First-principles data

DFT-PBEsol gives LiCaBN2 in #119 a density of 1.790 g/cm³, a mean distance to the nearest neighbour of 1.724 Å, a lattice constant a of 4.229 Å, a lattice constant c of 8.905 Å and a mean distance from the Li site to its 4 nearest neighbours of 2.290 Å.
DFT (r2SCAN) predicts that AuCu4Pd in #216 has a density of 11.84 g/cm³, a mean distance to the nearest neighbour of 2.536 Å, a lattice constant a of 6.788 Å and a mean distance from the Pd site to its 16 nearest neighbours of 2.845 Å.
DFT (r2SCAN) gives AgZn2GaO4 in #121 a density of 6.107 g/cm³, a mean distance to the nearest neighbour of 1.947 Å, a lattice constant a of 4.848 Å, a lattice constant c of 8.617 Å and a mean distance from the Ga site to its 4 nearest neighbours of 1.855 Å.
DFT (r2SCAN) predicts that ReCoGe in P63/mmc has a density of 13.74 g/cm³, a mean distance to the nearest neighbour of 2.456 Å, a lattice constant a of 4.128 Å, a lattice constant c of 5.205 Å and a mean distance from the Re site to its 14 nearest neighbours of 2.699 Å.
DFT (r2SCAN) gives YScAl2N4 in C2/m a density of 4.721 g/cm³, a mean distance to the nearest neighbour of 2.105 Å, a lattice constant a of 10.18 Å, a lattice constant b of 3.084 Å, a lattice constant c of 5.532 Å and a β of the conventional cell of 98.81 °.
DFT (r2SCAN) predicts that La4Sc4SeS in C2/m has a density of 5.008 g/cm³, a mean distance to the nearest neighbour of 2.808 Å, a lattice constant a of 11.37 Å, a lattice constant b of 5.476 Å, a lattice constant c of 9.372 Å and a β of the conventional cell of 105.8 °.
DFT (r2SCAN) gives Ca2TeO in #123 a density of 3.750 g/cm³, a mean distance to the nearest neighbour of 2.915 Å, a mean distance from O to its 6 nearest neighbours of 2.915 Å and a mean distance from Te to its 6 nearest neighbours of 2.915 Å.
DFT (r2SCAN) gives ZrTi3B2S2 in #156 a density of 4.717 g/cm³, a mean distance to the nearest neighbour of 2.341 Å, a lattice constant a of 3.349 Å, a lattice constant c of 11.62 Å and a mean distance from the B site to its 6 nearest neighbours of 2.288 Å.
DFT (r2SCAN) predicts that Sc6IrRuPt4 in #12 has a density of 10.78 g/cm³, a mean distance to the nearest neighbour of 2.783 Å, a lattice constant a of 13.74 Å, a lattice constant b of 4.577 Å, a lattice constant c of 8.015 Å and a β of the conventional cell of 124.8 °.
DFT (r2SCAN) gives PdPt7Si4 in I-42m a density of 14.22 g/cm³, a mean distance to the nearest neighbour of 2.467 Å, a lattice constant a of 5.577 Å, a lattice constant c of 11.90 Å, a mean distance from Pt to its 10 nearest neighbours of 2.698 Å and a mean distance from Pd to its 10 nearest neighbours of 2.699 Å.
r²SCAN+D3(BJ) predicts that SiTe2F5 in C2/m has a density of 4.614 g/cm³, a mean distance to the nearest neighbour of 1.929 Å, a lattice constant b of 3.721 Å, a lattice constant c of 6.074 Å, a β of the conventional cell of 91.30 ° and a mean distance from the Te site to its 4 nearest neighbours of 2.855 Å.
DFT (r2SCAN) gives GeTe3 in #123 a density of 6.313 g/cm³, a mean distance to the nearest neighbour of 3.084 Å, a lattice constant a of 4.362 Å, a lattice constant c of 6.297 Å and a mean distance from the Ge site to its 6 nearest neighbours of 3.106 Å.
DFT (r2SCAN) predicts that InAl2GaP2Bi2 in Amm2 has a density of 5.499 g/cm³, a mean distance to the nearest neighbour of 2.525 Å, a lattice constant a of 4.258 Å, a lattice constant b of 8.416 Å, a lattice constant c of 12.11 Å and a mean distance from Ga to its 4 nearest neighbours of 2.602 Å.
DFT (r2SCAN) gives CsBeBr3 in #12 a density of 3.763 g/cm³, a mean distance to the nearest neighbour of 2.481 Å, a lattice constant b of 9.565 Å, a lattice constant c of 5.927 Å and a mean distance from Br to its nearest neighbour of 2.181 Å.
DFT-PBEsol predicts that Rb3NbSe4 in I-43m has a density of 3.961 g/cm³, a mean distance to the nearest neighbour of 2.766 Å, a lattice constant a of 8.231 Å and a mean distance from the Rb site to its 4 nearest neighbours of 3.361 Å.
Experimentally, Zr2AlC (P63/mmc) has a density of 5.3 g/cm³ (theoretical density from lattice parameters) and a = 3.323, c = 14.57 Å (powder XRD). DFT (r2SCAN) predicts that Zr2AlC MAX phase has a density of 5.284 g/cm³, a mean distance to the nearest neighbour of 2.486 Å, a lattice constant a of 3.318 Å, a lattice constant c of 14.60 Å and a mean distance from the Zr site to its 3 nearest neighbours of 2.295 Å.
DFT (r2SCAN) gives CsVCl6 in R-3 a density of 2.934 g/cm³, a mean distance to the nearest neighbour of 2.435 Å, a lattice constant a of 9.380 Å, a lattice constant c of 8.837 Å and a mean distance from the Cs site to its 12 nearest neighbours of 3.661 Å.
DFT (r2SCAN) gives Ag4Al in #12 a density of 9.072 g/cm³, a mean distance to the nearest neighbour of 2.821 Å, a lattice constant a of 8.894 Å, a lattice constant b of 4.119 Å, a lattice constant c of 6.266 Å and a β of the conventional cell of 133.0 °.
DFT (r2SCAN) gives GaAl2BAs4 in #156 a density of 4.374 g/cm³, a mean distance to the nearest neighbour of 2.313 Å, a lattice constant a of 3.852 Å, a lattice constant c of 12.83 Å and a mean distance from the As site to its first shell of neighbours of 2.370 Å.
DFT (r2SCAN) predicts that Ag5Pt in #47 has a density of 12.08 g/cm³, a mean distance to the nearest neighbour of 2.837 Å, a lattice constant a of 2.861 Å, a lattice constant b of 4.101 Å, a lattice constant c of 8.607 Å and a mean distance from the Pt site to its 12 nearest neighbours of 2.863 Å.
DFT (r2SCAN) predicts that Pb2GeSi7 in R3m has a density of 4.759 g/cm³, a mean distance to the nearest neighbour of 2.425 Å, a lattice constant a of 4.059 Å, a lattice constant c of 50.15 Å and a mean distance from the Pb site to its 4 nearest neighbours of 2.596 Å.
DFT (r2SCAN) gives HfZrSn2As2 in #99 a density of 8.419 g/cm³, a mean distance to the nearest neighbour of 2.789 Å, a lattice constant a of 3.910 Å, a lattice constant c of 8.477 Å and a mean distance from the Sn site to its 8 nearest neighbours of 2.956 Å.
DFT (r2SCAN) predicts that Y3GaO6 in #146 has a density of 5.475 g/cm³, a mean distance to the nearest neighbour of 2.091 Å, a lattice constant a of 5.594 Å, a lattice constant c of 14.52 Å, a mean distance from Ga to its 6 nearest neighbours of 2.044 Å and a mean distance from Y to its 6 nearest neighbours of 2.287 Å.
DFT (r2SCAN) predicts that Cd3Mg2STe4 in #44 has a density of 4.745 g/cm³, a mean distance to the nearest neighbour of 2.739 Å, a lattice constant a of 4.528 Å, a lattice constant b of 4.529 Å, a lattice constant c of 31.68 Å and a mean distance from the Mg site to its 4 nearest neighbours of 2.790 Å.
DFT (r2SCAN) gives Be3CdSe2Te2 in #160 a density of 5.057 g/cm³, a mean distance to the nearest neighbour of 2.340 Å, a lattice constant a of 3.988 Å, a lattice constant c of 39.53 Å and a mean distance from the Be site to its 4 nearest neighbours of 2.396 Å.
DFT (r2SCAN) gives BeZnTeSe in #26 a density of 5.160 g/cm³, a mean distance to the nearest neighbour of 2.382 Å, a lattice constant a of 3.960 Å, a lattice constant b of 6.919 Å, a lattice constant c of 6.600 Å and a mean distance from Te to its 4 nearest neighbours of 2.523 Å.
DFT (r2SCAN) gives Cs2KRbO4Cl2 in #8 a density of 3.090 g/cm³, a mean distance to the nearest neighbour of 2.359 Å, a lattice constant a of 15.66 Å, a lattice constant b of 4.847 Å, a lattice constant c of 7.583 Å and a β of the conventional cell of 101.2 °.
DFT (r2SCAN) gives La6Ti3O2 in I4/mmm a density of 5.685 g/cm³, a mean distance to the nearest neighbour of 2.541 Å, a lattice constant a of 5.273 Å, a lattice constant c of 21.20 Å and a mean distance from the Ti site to its first shell of neighbours of 3.170 Å.
DFT (r2SCAN) predicts that TaZn3 in #221 has a density of 10.67 g/cm³, a mean distance to the nearest neighbour of 2.748 Å, a lattice constant a of 3.886 Å and a mean distance from the Zn site to its 12 nearest neighbours of 2.748 Å.
DFT-PBEsol gives SrRh2GeP in #107 a density of 7.492 g/cm³, a mean distance to the nearest neighbour of 2.537 Å, a lattice constant a of 4.058 Å, a lattice constant c of 10.69 Å and a mean distance from the Sr site to its 20 nearest neighbours of 3.418 Å.
DFT (r2SCAN) predicts that ZnPd3 in #139 has a density of 10.98 g/cm³, a mean distance to the nearest neighbour of 2.730 Å, a lattice constant a of 3.903 Å, a lattice constant c of 7.635 Å and a mean distance from the Zn site to its 12 nearest neighbours of 2.740 Å.
DFT-PBEsol gives Mg3Hg2Se3Te2 in Cm a density of 5.422 g/cm³, a mean distance to the nearest neighbour of 2.631 Å, a lattice constant a of 22.68 Å, a lattice constant b of 4.397 Å, a lattice constant c of 6.162 Å and a β of the conventional cell of 105.6 °.